Calculated properties

Crystal; Symmetry; Case; Method; Remark; Result; experimental value
orthorhombic WRe3B8 (tungsten rhenium boride); Imm2; -1.2% (001) biaxial strain; DFT (PBEsol); -; "cell parameter a 2.856 Å; length of lattice vector b 14.87 Å; cell parameter along the c axis 5.045 Å; density 12.85 g/cc; average nearest-neighbour interatomic distance 1.932 Å; smallest first-neighbour distance of rhenium 2.188 Å"; -
In3AlSb3As; Pmmm; +0.8% uniaxial strain along [100]; DFT (PBE); -; "cell parameter a 4.081 Å; length of lattice vector b 5.887 Å; cell parameter along the c axis 8.824 Å; density 6.356 g/cc; average nearest-neighbour interatomic distance 2.874 Å; smallest first-neighbour distance of aluminum 2.848 Å"; -
orthorhombic PdNiGe2 (palladium nickel germanide); Pmn21; +0.75% (001) biaxial strain; DFT (PBEsol); -; "cell parameter a 3.536 Å; length of lattice vector b 5.582 Å; cell parameter along the c axis 5.938 Å; density 8.795 g/cc; average nearest-neighbour interatomic distance 2.410 Å; smallest first-neighbour distance of nickel 2.416 Å"; -
rocksalt SrSe; -; P = 4 GPa; DFT (r2SCAN); -; "cell parameter a 6.121 Å; density 4.825 g/cc; average nearest-neighbour interatomic distance 3.061 Å; smallest first-neighbour distance of selenium 3.061 Å; longest Se bond length in the first coordination shell 3.061 Å; volume strain ε_V -7.289 %"; "SrSe (B1, Fm-3m) at ambient pressure: a = 6.226 Å; SrSe (NaCl type, Fm-3m) at ambient pressure: density 4.53 g/cm³ (calculated (X-ray) density)"
Au5Sn; R32; -; DFT (PBEsol); -; "cell parameter a 5.080 Å; cell parameter along the c axis 14.40 Å; density 17.09 g/cc; average nearest-neighbour interatomic distance 2.896 Å"; a = 5.092, c = 14.333 Å (diffraction), density 17.08 g/cm³ (ζ', hcp)
monoclinic MgZnO2 (magnesium zinc oxide); C2/m; uniaxial [100] strain of -1.2%; DFT (PBEsol); -; "cell parameter a 9.833 Å; length of lattice vector b 3.007 Å; cell parameter along the c axis 8.489 Å; density 5.329 g/cc; average nearest-neighbour interatomic distance 2.104 Å; smallest first-neighbour distance of oxygen 2.094 Å"; -
monoclinic Ge2SSe; Pm; +3% (001) biaxial strain; r²SCAN+rVV10; -; "cell parameter a 4.623 Å; length of lattice vector b 7.640 Å; cell parameter along the c axis 10.62 Å; density 4.538 g/cc; average nearest-neighbour interatomic distance 2.471 Å; smallest first-neighbour distance of sulfur 2.414 Å"; -
trigonal Ti4Al2CN; P-3m1; P = 10 GPa; DFT (PBEsol); -; "cell parameter a 2.950 Å; cell parameter along the c axis 13.32 Å; density 4.490 g/cc; average nearest-neighbour interatomic distance 2.230 Å; smallest first-neighbour distance of aluminum 2.761 Å; longest Al bond length in the first coordination shell 2.950 Å"; Ti2AlC0.5N0.5 (alloy, 211 MAX phase, P63/mmc) at ambient pressure: density 4.2 g/cm³
rhombohedral Fe4B6O15; R3; -; PBE+U; -; "cell parameter a 12.21 Å; cell parameter along the c axis 6.692 Å"; -
Ge5SiN8; R-3m; +3% biaxial strain in the (0001) plane; DFT (PBE); -; "cell parameter a 5.991 Å; cell parameter along the c axis 14.13 Å; density 5.710 g/cc; average nearest-neighbour interatomic distance 1.954 Å; smallest first-neighbour distance of nitrogen 1.889 Å; longest N bond length in the first coordination shell 2.033 Å"; -
tetragonal Mg2SSe; P-4m2; uniaxial [001] strain of +0.8%; DFT (PBEsol); -; "cell parameter a 4.084 Å; cell parameter along the c axis 5.828 Å; density 2.726 g/cc; average nearest-neighbour interatomic distance 2.487 Å; smallest first-neighbour distance of selenium 2.554 Å; longest Se bond length in the first coordination shell 2.554 Å"; -
trigonal TiTa4NbC6 (titanium tantalum niobium carbide); P3m1; uniaxial [0001] strain of +1.6%; DFT (PBEsol); -; "cell parameter a 3.117 Å; cell parameter along the c axis 15.54 Å; density 11.89 g/cc; average nearest-neighbour interatomic distance 2.211 Å; smallest first-neighbour distance of tantalum 2.210 Å; longest Ta bond length in the first coordination shell 2.228 Å"; -
tetragonal Sr3HfTi2O9 (strontium hafnium titanium oxide); P4/mmm; uniaxial [001] strain of +2.4%; DFT (r2SCAN); -; "cell parameter a 3.975 Å; cell parameter along the c axis 12.18 Å; density 5.879 g/cc; average nearest-neighbour interatomic distance 2.143 Å; smallest first-neighbour distance of oxygen 1.968 Å; longest O bond length in the first coordination shell 2.132 Å"; -
monoclinic Ga2Al2N3As; Cm; uniaxial [001] strain of +1.5%; DFT (PBE); -; "cell parameter a 12.53 Å; length of lattice vector b 3.360 Å; cell parameter along the c axis 5.982 Å; density 4.629 g/cc; average nearest-neighbour interatomic distance 2.015 Å; smallest first-neighbour distance of arsenic 2.303 Å"; -
trigonal TiSnSe4 (titanium tin selenide); P3m1; uniaxial [0001] strain of +1.5%; PBE+D3(BJ); -; "cell parameter a 3.671 Å; cell parameter along the c axis 12.23 Å; density 5.611 g/cc; average nearest-neighbour interatomic distance 2.637 Å; smallest first-neighbour distance of titanium 2.584 Å; longest Ti bond length in the first coordination shell 2.592 Å"; -
monoclinic WMoS4 (tungsten molybdenum sulfide); C2/m; P = 1.5 GPa; PBE+D3(BJ); -; "cell parameter a 24.41 Å; length of lattice vector b 3.139 Å; cell parameter along the c axis 5.438 Å; density 6.672 g/cc; average nearest-neighbour interatomic distance 2.397 Å; smallest first-neighbour distance of tungsten 2.395 Å"; -
CaMnO3; P63/mmc; -; DFT (LDA); not the ground state; "cell parameter a 5.212 Å; cell parameter along the c axis 8.899 Å; density 4.537 g/cc; average nearest-neighbour interatomic distance 1.993 Å; shortest Mn nearest-neighbor distance 1.819 Å"; -
tetragonal InSnTe2 (indium tin telluride); P4/mmm; -1% (001) biaxial strain; DFT (r2SCAN); -; "cell parameter a 4.421 Å; cell parameter along the c axis 6.366 Å; density 6.524 g/cc; average nearest-neighbour interatomic distance 3.126 Å; smallest first-neighbour distance of tellurium 3.126 Å; longest Te bond length in the first coordination shell 3.183 Å"; -
SnBi4Te7; P-3m1; +2.4% biaxial strain in the (0001) plane; rev-vdW-DF2; -; "cell parameter a 4.545 Å; cell parameter along the c axis 23.48 Å; density 7.305 g/cc; average nearest-neighbour interatomic distance 3.148 Å; smallest first-neighbour distance of tin 3.196 Å; longest Sn bond length in the first coordination shell 3.196 Å"; unstrained SnBi4Te7 (P-3m1): a = 4.4, c = 23.981 Å (powder, X-ray diffraction)
orthorhombic InAl3Sb4 (indium aluminum antimonide); Pmm2; -; DFT (PBE); -; "cell parameter a 4.472 Å; length of lattice vector b 8.948 Å; cell parameter along the c axis 6.328 Å; density 4.477 g/cc; average nearest-neighbour interatomic distance 2.716 Å"; -
BiSb3Se3Te3; Cm; -; PBE+D3(BJ); -; "cell parameter a 14.81 Å; length of lattice vector b 4.126 Å; cell parameter along the c axis 9.545 Å; density 6.811 g/cc; average nearest-neighbour interatomic distance 2.791 Å; conventional unit cell angle β 93.70 degrees"; -
monoclinic Mg2ZnCl6 (magnesium zinc chloride); C2/m; +2% (100) biaxial strain; PBE+D3(BJ); -; "cell parameter a 6.183 Å; length of lattice vector b 10.99 Å; cell parameter along the c axis 6.327 Å; density 2.690 g/cc; average nearest-neighbour interatomic distance 2.479 Å; smallest first-neighbour distance of magnesium 2.489 Å"; -
monoclinic CoNiSi4 (cobalt nickel silicide); C2/m; -2.4% (001) biaxial strain; DFT (PBEsol); -; "cell parameter a 12.21 Å; length of lattice vector b 3.679 Å; cell parameter along the c axis 6.666 Å; density 5.158 g/cc; average nearest-neighbour interatomic distance 2.273 Å; smallest first-neighbour distance of nickel 2.278 Å"; -
wurtzite InN; P63mc; -; DFT (PBEsol); -; "cell parameter a 3.537 Å; cell parameter along the c axis 5.714 Å; density 6.911 g/cc; average nearest-neighbour interatomic distance 2.156 Å; smallest first-neighbour distance of nitrogen 2.156 Å; longest N bond length in the first coordination shell 2.165 Å"; a = 3.53, c = 5.69 Å, density 6.81 g/cm³ (298 K)